DFT results

HSE06 run on pyrochlore bismuth stannate (Fd-3m, no. 227) finished: magnetization M = 0.00 μB per atom
r2SCAN+rVV10 run on YAl3Te6 (P2/m, no. 10), (20-1) face (remark: perhaps lowered by a distortion) finished: surface energy = 0.37 J/m2
r2SCAN+U run on Nb7V8AsO32 (P1, no. 1) (remark: the magnetic order is undecided) finished: maximum on-site magnetic moment = 1.53 Bohr magnetons, magnetic polarization J = 0.09 T, energy change from FM to the most stable non-FM ordering = -16.1 meV per magnetic atom
r2SCAN run on sodium metavanadate (Pbcn, no. 60) finished: V/N = 14.0 Å3/atom [observed: NaVO3 (Cc): volume 13.74 Å³/atom (diffraction)]
PBEsol run on Li2MgNi2 (R-3m), (12-35) surface, no spin finished: surface energy = 0.89 J/m2
r2SCAN run on Zr3Ru2OsB3 (Pmma), (311) surface finished: E_vac − EF = 4.05 eV
r2SCAN+rVV10 run on BiSbS3 (R3m), (01-18) surface finished: surface energy = 0.31 J/m2
HSE06 run on LiCuZnAl2S5 (C2221, no. 20) finished: computed smallest direct gap = 3.17 eV, volumetric mass density = 3.01 g/cm3, formation energy ΔEcp relative to the most competing phases = 39 meV/atom
r2SCAN+rVV10 run on potassium hexafluoroosmate(V) (R-3, no. 148) finished: magnetization M = 0.00 μB per atom
r2SCAN run on PdPt2Ag12Au21 (P-3m1, no. 164) finished: bulk modulus B0 = 143 GPa
r2SCAN+rVV10 run on KInTe2 (I-42d, no. 122) finished: computed smallest direct gap = 1.54 eV
r2SCAN run on Hf12Nb37Ge23 (Pm) finished: magnetization M = 0.00 μB per atom
HSE06 run on NaFeS2 (P-4m2, no. 115) finished: computed band gap = 2.06 eV
r2SCAN run on Mg2Cr8Pd9Pt4Ag (P4/mmm, no. 123) finished: bulk modulus B0 = 153 GPa
r2SCAN run on Li2GaAlO4 (Imma) finished: magnetization M = 0.00 μB per atom
r2SCAN run on Sr3V2O8 (R-3m) finished: volumetric mass density = 4.48 g/cm3, formation energy ΔEcp relative to the most competing phases = -89 meV/atom, cohesive energy = 5.99 eV per atom
r2SCAN+rVV10 run on BiZn6IO12 (R-3, no. 148) finished: formation enthalpy = -1.27 eV per atom
r2SCAN run on KBa2CuB12Se2 (C2221, no. 20) finished: magnetization M = 0.00 μB per atom
HSE06 run on Ba3Ge4S (I4/mcm, no. 140) finished: computed band gap = 0.88 eV
r2SCAN run on LuY2CuO6 (P-1, no. 2) finished: bulk modulus B0 = 159 GPa
r2SCAN run on Li9Ta11N16 (R-3m) finished: G = 157 GPa, modulus of elasticity = 371 GPa
the study of adsorption in BEEF-vdW (on RPBE's structures) run on Zn2Al (P4/nmm, no. 129), (103) face, slab: large finished: BEEF-vdW ensemble uncertainty in the Cl adsorption energy = 0.29 eV, standard deviation σ_BEEF of the binding energy of adsorbed OH = 0.33 eV, BEEF-vdW error estimate for the adsorption energy of Cl relative to that of OH = 0.17 eV
RPBE run on Ag5Sb (Pmmn), (301) surface, slab: large finished: DFT (RPBE) adsorption energy for S* = -0.35 eV
r2SCAN run on Nb4SiSeS3 (I4/mcm) finished: volumetric mass density = 3.26 g/cm3, formation energy ΔEcp relative to the most competing phases = 84 meV/atom, cohesive energy = 5.69 eV per atom, D(EF) = 0.10 per eV per atom